DFT results

Within rVV10, a neutral Se vacancy (site 1 of 5) in InGa5Se5S (space group Cm) (36-atom cell, from the pure elements) is found to have a defect formation enthalpy ΔHf of 2.71 eV.

the SrRuGa (101) surface (space group P4/nmm) (film thickness 11.3 Å) was studied in MACE-MPA-0 (machine-learned potential), where its surface energy per unit area equals 0.90 J/m^2.

Within TASK, β1-K2ThF6 is found to have a calculated largest energy gap near the Fermi level of 8.018 eV and a calculated E_gap (HOMO-LUMO) of 8.018 eV.

Within DFT-r2SCAN, the TaCrGaC (11-20) surface (space group P-3m1) (film thickness 7.5 Å) (remark: doubtful: differences from other cells or methods may come from unequal k-meshes, smearings or other settings) is found to have a surface energy per unit area of 2.20 J/m^2.

Within DFT-r2SCAN, In6TeSe2S12 (space group I4/m) is found to have a CBM effective mass of 0.30 m₀.

Within DFT-PBEsol, HfTaSi (space group Fmmm) is found to have a D(E) averaged from about 0.4 eV below to about 0.4 eV above EF of 0.471 states/eV per atom.

BaSrCuGe (space group R3m) was studied in PET-OMAD-S (machine-learned potential), where its lowest optical-branch frequency at the BZ center (negative for an imaginary mode) equals 64.58 cm^-1.

Hf2Zr4Si3 (space group Amm2) was studied in DFT-PBEsol, where its bulk modulus equals 139 GPa.

Within DFT-HSE06, the RbAuC2 (110) surface (space group P4/mmm) (film thickness 6.3 Å) is found to have an E_vac − E_VBM of 5.40 eV.

A neutral vacant Ge site in Rh2ZnGe (space group Fm-3m) (32-atom supercell) was studied in HSEsol, where its D(E) averaged from about 0.4 eV below to about 0.4 eV above EF equals 0.162 states/eV per atom.

the plutonium oxychloride (100) surface (space group P4/nmm) (film thickness 9.8 Å) was studied in PBEsol+U+SOC (remark: doubtful: differences from other cells or methods may come from unequal k-meshes, smearings or other settings), where its max. atomic spin moment ms equals 4.737 Bohr magnetons and its highest atom-resolved orbital moment mL in absolute value equals 3.933 Bohr magnetons.

Within DFT-r2SCAN, wurtzite CdO (space group P63mc) is found to have an elastic stiffness constant C44 of 19.57 GPa, an isotropic Poisson ratio (VRH) of 0.427, a vL (polycrystal) of 4.292 km/s, a transverse sound velocity vt of the polycrystalline aggregate of 1.530 km/s and a θD from elastic constants of 204.3 K. Experiment gives CdO (Fm-3m) a Debye temperature of 450 K.

Within DFT-HSE06, S substituting for O in CaSnO3 (space group R-3) (1 in 24) is found to have a calculated largest energy gap near the Fermi level of 4.104 eV and a calculated E_gap (HOMO-LUMO) of 4.104 eV. Experimentally, undoped CaSnO3 (R-3) has a band gap of 4.4 eV (powder, optical absorption).

the ZnBi2O6 (10-10) surface (space group P-31m) (film thickness 9.5 Å) was studied in DFT-PBEsol, where its surface energy per unit area equals 1.52 J/m^2.

Nb2WSe6 (space group C2/m) was studied in r²SCAN+D3(BJ), where its formation energy per atom equals -0.79 eV per atom.

Within r²SCAN+SOC, a neutral vacant La site (next to 6 B, 2 La and 12 Ni) in LaNi3GaB (space group P-31m) (36-atom supercell) is found to have a D(E) averaged from about 0.4 eV below to about 0.4 eV above EF of 0.462 states/eV per atom.